r²SCAN-L run on calcium cadmium phosphide CaCd2P2 in P-3m1, No. 164 finished: calculated minimum vertical band gap = 1.174 eV [experimental value: band gap 1.58 eV (powder, photoluminescence)]
r²SCAN+rVV10 run on WAuSe4 in P2/m, on the lattice of CrAuSe4 finished: mean density of states in a window of roughly ±0.4 eV centred on EF = 0.422 states/eV per atom
r²SCAN+rVV10 run on tin platinum sulfide SnPtS4 in P-3m1, No. 164 finished: ΔEf = -0.55 eV atom⁻¹
vdW-DF3-opt1 run on Cs3NaMoWO8 in P3m1, No. 156, -0.5% biaxial strain in the (0001) plane finished: atomic volume = 19.5 Å3/atom
r2SCAN run on yttrium silver platinum phosphide Y2AgPt5P2 in I4mm, No. 107 finished: ΔEf = -0.94 eV atom⁻¹
HSE06 run on FeCoNi2 in P4/mmm, +1% biaxial strain in the (001) plane finished: net magnetization = 1.63 Bohr magnetons per atom
BEEF-vdW run on VIr7 in Fm-3m finished: bulk modulus B0 = 318 GPa
HSE12s run on CoCu2In2 in P3m1, at 8 GPa finished: calculated bandgap = 0.00 eV